According to r²SCAN, Na2CuFe2O6 (C2) has a V/N of 11.0 Å3/atom.
At the r2SCANh level, La3B2N4 (Immm) shows a V/N of 14.2 Å3/atom.
According to r²SCAN, Lu3O3(BO3) (Pnma) has a V/N of 12.1 Å3/atom.
According to r²SCAN, Zr2Ti4Ag3 (I4/mmm) has a V/N of 18.4 Å3/atom.
According to r2SCAN+D4, Li2PtI4 (Cmcm) has a V/N of 32.2 Å3/atom.
According to PBE, titania (I4/m) has a V/N of 12.2 Å3/atom. Experimentally, TiO2 (P42/mnm) has a volume of 10.39 Å³/atom (300 K, diffraction).
According to PBE, Ba2CuBS4 (Fddd) has a V/N of 23.4 Å3/atom.
At the PBE level, La5Sn3 (P6_3/mcm) shows a V/N of 34.5 Å3/atom.
At the r2SCAN+U level, Ni3O3(OH) (C2/m) shows a V/N of 9.0 Å3/atom.
According to HSE06+D3, scandium oxide fluoride (Pmmn) has a V/N of 11.5 Å3/atom. In experiments on ScOF (P21/c), the volume is 11.46 Å³/atom (diffraction).
According to HSEsol, FrTaCl6 (F-43m) has a V/N of 35.6 Å3/atom.
According to HSE06, calcite-type indium orthoborate has a V/N of 10.5 Å3/atom. Measurements on it find a volume of 10.36 Å³/atom (296 K, diffraction).
At the r²SCAN level, C20Sb3O2F5 (P1) shows a V/N of 14.0 Å3/atom.
According to r²SCAN, iron monoantimonide (Pnma) (spin-restricted) has a V/N of 16.6 Å3/atom.
At the r2SCAN+D4 level, ZrCl3 (R-3c) shows a V/N of 25.2 Å3/atom. In experiments on ZrCl3 (C2/m), the volume is 40.84 Å³/atom (diffraction).
According to r2SCAN+rVV10, BaCrSe3 (P2_1) has a V/N of 27.5 Å3/atom.
According to r²SCAN, GdBi2O4I (P4/mmm) has a V/N of 18.8 Å3/atom. In experiments on GdBi2O4I (P4/mmm), the volume is 18.45 Å³/atom (diffraction).
According to r²SCAN, europium(III) oxybromide (P4/nmm) has a V/N of 21.6 Å3/atom. In the lab, it shows a volume of 20.57 Å³/atom (diffraction).
According to r2SCAN+U, LiV2Br6 (P312) has a V/N of 24.4 Å3/atom.
According to r²SCAN, ZnTa2O6 (P21/c) has a V/N of 11.4 Å3/atom. Experiment gives ZnTa2O6 (Pbcn) a volume of 11.32 Å³/atom (diffraction).
According to PBE, dipotassium pentafluoroaluminate (P4/mmm) has a V/N of 17.2 Å3/atom. When it is measured, the volume is 16.45 Å³/atom (diffraction).
According to r2SCAN+U+rVV10, MnTi2Cl6 (C2/m) has a V/N of 22.9 Å3/atom.
According to PBE, BeH2F2 (P4_32_12) has a V/N of 9.6 Å3/atom.
According to r2SCAN+rVV10, potassium vanadium trioxide (Ima2) has a V/N of 15.7 Å3/atom. Experiment gives KVO3 (Pbcm) a volume of 15.87 Å³/atom (diffraction).
According to PBE0, bastnäsite-(Y) (yttrium carbonate fluoride) has a V/N of 10.5 Å3/atom.
According to r2SCAN+U, LaGdFe2O6 (Pmc2_1) has a V/N of 11.9 Å3/atom.
According to r²SCAN, NaLi2AlH6 (Pc) has a V/N of 9.5 Å3/atom.
At the r2SCAN+rVV10 level, TaI3Br (P-1) shows a V/N of 34.9 Å3/atom.
According to r²SCAN, LuHfF7 (Imm2) has a V/N of 15.2 Å3/atom.
According to r²SCAN, WO3 (Pm-3m) has a V/N of 13.7 Å3/atom. Experimentally, WO3 (P21/c) has a volume of 13.24 Å³/atom (diffraction).
At the r2SCAN+U level, Mn2VO4 (Imma) shows a V/N of 11.4 Å3/atom.
According to r²SCAN, CmAu (Pnma) has a V/N of 25.1 Å3/atom.